DFT results

## NaSbF₆ (sodium hexafluoroantimonate) (#148)
PBE results
shear modulus: 6.3 GPa
Young's modulus (Y): 14 GPa

## LiLuBeAs₂ (lithium lutetium beryllium arsenide) (#156)
r²SCAN results
shear modulus: 56.9 GPa
Young's modulus (Y): 136 GPa

## Hf2Co3NiSi4 (P-4m2)
r²SCAN results
shear modulus: 111.7 GPa
Young's modulus (Y): 282 GPa

## TbPd₅In₄ intermetallic (#166)
PBE results
shear modulus: 26.8 GPa
Young's modulus (Y): 74 GPa

## RbAlGe₂O₆ (#63)
r²SCAN+rVV10 results
shear modulus: 40 GPa
Young's modulus (Y): 102 GPa

## W₂Si (tungsten silicide) (#140)
r²SCAN results
shear modulus: 145 GPa
Young's modulus (Y): 375 GPa

## ThNi₂Al₃ intermetallic (#191)
r²SCAN results
shear modulus: 83.7 GPa
Young's modulus (Y): 207 GPa

## Ir2Cu3Au3Be4 (P4/mmm)
r²SCAN results
shear modulus: 62 GPa
Young's modulus (Y): 167 GPa

## calcium titanate-type magnesium aluminate
r²SCAN results
shear modulus: 134.3 GPa
Young's modulus (Y): 334 GPa
lab value: MgAl2O4 (spinel, Fd-3m): shear modulus = 108.5 GPa (298 K), Young's modulus = 260 GPa (298 K)

## perovskite barium zirconium sulfide (#62)
r²SCAN results
shear modulus: 36 GPa
Young's modulus (Y): 94 GPa
lab value: Young's modulus = 84.2 GPa (single crystal, nanoindentation)

## Rh₂PdSi (rhodium palladium silicide) (#62)
PBE results
shear modulus: 71.5 GPa
Young's modulus (Y): 192 GPa

## EuSb₂TeO₈ (#5)
r²SCAN results
shear modulus: 70 GPa
Young's modulus (Y): 171 GPa

## Li₃Yb₃Sb₂As (#189)
r²SCAN results
shear modulus: 34.8 GPa
Young's modulus (Y): 83 GPa

## Y3Si5 (P-62m)
r²SCAN results
shear modulus: 63 GPa
Young's modulus (Y): 150 GPa

## LiBO₂ (lithium metaborate) (#21)
r²SCAN results
shear modulus: 114 GPa
Young's modulus (Y): 283 GPa

## ordered Cs₀.₅K₀.₅Au (#225)
r²SCAN+rVV10 results
shear modulus: 8 GPa
Young's modulus (Y): 20 GPa